Simulation summary

the ZnTe (110) surface (film thickness 8.7 Å) was studied in PBE+D3, where its VBM depth below vacuum equals 5.2 eV. Measurements on it find an ionisation energy of 5.76 eV ((110) face).
Within r2SCAN, the Al₅PAs₃Sb (010) surface in Cm (film thickness 6.1 Å) is found to have a VBM depth below vacuum of 5.5 eV.